Computed values

According to r²SCAN, tetragonal Ag3CsO4 (space group P4/mmm) (non-spin-polarized) has a bulk elastic modulus of 40 GPa. At the r²SCAN+rVV10 level, monoclinic LiCoC2N4 (space group C2/c) shows a volume per atom of 9 A^3/atom. At the r²SCAN+rVV10 level, double perovskite ReMnCa2O6 (space group P21/c) shows a heat of formation of -2.6 eV atom⁻¹. At the r²SCAN+rVV10 level, orthorhombic NbCs3O4 (space group Imm2) shows a magnetization M of 0.0 μB per atom. According to r²SCAN, rhombohedral Eu2NBr (space group R-3m) (remark: the magnetic order is undecided) has a magnetization M of 3.5 μB per atom. According to r²SCAN, triclinic ordered Mn2CoGa0.5Al0.5 (space group P1) has a heat of formation of -0.2 eV atom⁻¹. At the r²SCAN0 level, orthorhombic NaClO4 (space group Cmcm) shows a volume per atom of 13 A^3/atom. When it is measured, the volume is 13.58 Å³/atom (diffraction). At the r²SCAN linear response, Monte Carlo level, tetragonal CoBaS2 (space group I-42d) shows a linear-response Néel temperature TN of 238 K. Measurements on CoBaS2 (P4/nmm) find a Néel temperature of 290 K (roughly, from the peak in specific heat, on a powder). At the r²SCAN level, Ba3SrTa2O9 (space group P63/mmc) shows a theoretical density of 6.70 g/cm3, a formation energy with respect to competing phases of 15 meV per atom and a crystal binding energy relative to isolated atoms of 6.55 eV atom⁻¹. According to r²SCAN, UOs2Si2 (space group I4/mmm) has an elastic shear modulus of 101 GPa and a Young modulus of 258 GPa. At the r²SCAN level, monoclinic AuYCl6 (space group C2) shows a theoretical density of 3.36 g/cm3, a formation energy with respect to competing phases of 62 meV per atom and a crystal binding energy relative to isolated atoms of 3.38 eV atom⁻¹. At the r²SCAN level, rhombohedral Sr4RbSb2I3 (space group R-3m) shows a volume per atom of 42 A^3/atom. At the PBEsol, on the structure from r²SCAN level, K2Cu2Cd(CN)6 (space group C2/m) shows a clamped-ion dielectric permittivity within GGA-PBEsol of 2.82. According to r²SCAN+U, monoclinic FeBaO3 (space group C2/c) has a maximum local magnetic moment of 1.81 μ_B, a μ0M of 0.00 T and a ferromagnetic stabilization energy relative to the lowest competing magnetic order of -55 meV per magnetic atom. As measured, FeBaO3 (cubic perovskite, Pm-3m) has a saturation moment per atom of 0.7 μB (powder, in a saturating field, magnetisation). According to r²SCAN+rVV10, orthorhombic KCsS3 (space group Cmc21) has a theoretical density of 2.99 g/cm3, a formation energy with respect to competing phases of -2 meV per atom and a crystal binding energy relative to isolated atoms of 3.18 eV atom⁻¹. At the GGA-PBE level, orthorhombic MoHfSi (space group Pnma) (non-spin-polarized) shows a heat of formation of -0.7 eV atom⁻¹.